Compound  Symmetry  Case  Method  Remark  Result  measured
Ti₂ZrHfO₈  #82  neutral antisite hafnium on the titanium sublattice (Hf_Ti) (site 2 of 2), 24-atom cell, from the pure elements  DFT (PBE)  doubtful  E_form -1.09 eV  -
Al2AsBi  R3m  (11-20) surface, 4.2 Å film  DFT (PBEsol)  -  ionization potential (IP) 5.13 eV  -
YScInN3  Imm2  Sn substituting for In, 1 in 9  r2SCAN meta-GGA  -  substitution energy E_sub 1.26 eV  -
Al₂AsSb (11-20) surface  #160  8.5 Å film  DFT (PBEsol)  doubtful: it includes the strain energy of another functional's geometry  surface energy per unit area 0.64 J m-2  -
YI  -  sheet  r2SCAN meta-GGA  -  vacuum work function 4.36 eV  -
Sn₂HfCdAu₂  #160  -  DFT (PBE)  -  lattice parameter a 4.599 Å; lattice parameter c 23.21 Å; crystal density 10.81 g/cm^3; average distance from each atom to its closest neighbor 2.819 Å; shortest nearest-neighbor distance 2.785 Å  -
SnSSe  #186  neutral interstitial sulfur (Sᵢ), under +1.6% of biaxial strain in the (0001) plane (on the ordered crystal's own axes), 24-atom cell  HSE06 hybrid DFT  -  calculated widest DOS gap near the Fermi level E_F 0.660 eV; calculated energy gap between occupied and unoccupied states 0.660 eV  SnSSe (alloy, P-3m1): band gap 1.59 eV (nanostructure, diffuse reflectance)
Sn₂S₃Se  #8  -  PET-MAD-S 1.6+D3(BJ) (machine-learned potential)  -  V/N 23.7 A^3/atom  -
AlInTe₃  #8  2D sheet, 2 layers  PBE+D3(BJ)  -  electronic density of states near the Fermi level (within about 0.2 eV) 0.155 states/eV per atom  -
Fe2CoAu  Pmmm  -  EAM (force field)  -  incompressibility 147 GPa  -
TaVC₂  #123  -  DFT (PBEsol)  -  incompressibility 329 GPa  -
L12 Ag₃Au  #221  platinum atom occupying a gold lattice site (Pt_Au), 1 in 8  DFT-LDA  doubtful: it includes the strain energy of another functional's geometry  substitution energy E_sub 0.16 eV  -